Simulation summary

PdPtSbNa (space group P3m1) was studied in PET-MAD-S 1.6 (machine-learned potential), where its incompressibility equals 80 GPa.
LaMoGe3 (space group P63/mmc) was studied in MACE-MPA-0 (machine-learned potential), where its incompressibility equals 113 GPa.
Within rev-vdW-DF2, NiO (space group P4/nmm) is found to have an incompressibility of 101 GPa. In the lab, NiO (NaCl type, Fm-3m) shows a bulk modulus of 196 GPa (mean cation polyhedral modulus, equals crystal's by symmetry).
ordered Sn0.2Si0.8C (space group I-4m2) was studied in PET-OMAD-S (machine-learned potential), where its incompressibility equals 196 GPa.
Within PBE, cubic Laves phase LaAl2 (space group Fd-3m) is found to have an incompressibility of 67 GPa. Measurements on it find a bulk modulus of 69 GPa.
Within PET-OMat-S (machine-learned potential), Ti2NbCN2 (space group I4mm) is found to have an incompressibility of 261 GPa.
ScBiGa2O6 (space group R3) was studied in BLYP, where its incompressibility equals 103 GPa.
GaAl2P2Sb (space group Imm2) was studied in vdW-DF, where its incompressibility equals 61 GPa.
Within SevenNet-0 (machine-learned potential), Fe2PdPt3Ni2 (space group Cmmm) is found to have an incompressibility of 160 GPa.
B1 VC was studied in PBEsol, where its incompressibility equals 330 GPa.
4H diamond (C) was studied in MEAM (force field), where its incompressibility equals 444 GPa. Measurements on C (diamond, Fd-3m) find a bulk modulus of 442 GPa.
B2 RuGa was studied in r2SCAN, where its incompressibility equals 224 GPa.
Within PET-OMat-S+D3(BJ) (machine-learned potential), O1-NiO2 (space group P-3m1) is found to have an incompressibility of 72 GPa.
Within PBE+D3(BJ), Ga4TeSe2S (space group P3m1) is found to have an incompressibility of 30 GPa.
CsCl-type SiRu (cell parameters taken from AlRu) was studied in rev-vdW-DF2, where its incompressibility equals 189 GPa.
Sb2S3 (space group R-3m) was studied in PET-OMAD-S+D3(BJ) (machine-learned potential), where its incompressibility equals 47 GPa. Experiment gives Sb2S3 (Pnma) a bulk modulus of 27.2 GPa (300 K, synchrotron powder XRD).
In2Ga2NSb3 (space group R3m) was studied in MACE-MPA-0 (machine-learned potential), where its incompressibility equals 50 GPa.
Within PBEsol+D3, ordered CdS0.4Se0.4Te0.2 (space group I-4m2) is found to have an incompressibility of 64 GPa.
Within PBEsol, rock-salt TiN (space group Fm-3m) is found to have an incompressibility of 305 GPa. Experimentally, it has a bulk modulus of 318 GPa (rock-salt).
Within MACE-MPA-0+D3(BJ) (machine-learned potential), Cu2InScO4 (space group P312) is found to have an incompressibility of 130 GPa.
ordered CrP0.5As0.5 (space group P-6m2) was studied in PET-OMat-S (machine-learned potential), where its incompressibility equals 59 GPa.
Within PET-OMat-S (machine-learned potential), ordered Sc0.5Al0.5N (space group P3m1) (at 5 GPa) is found to have an incompressibility of 171 GPa.
fcc Pd was studied in PET-OMAD-S (machine-learned potential), where its incompressibility equals 206 GPa. Experimentally, Pd (Fm-3m) has a bulk modulus of 180.8 GPa (298 K, isothermal).
ordered Cd0.5Zn0.5Te (space group P3m1) was studied in PET-OMat-S (machine-learned potential), where its incompressibility equals 37 GPa.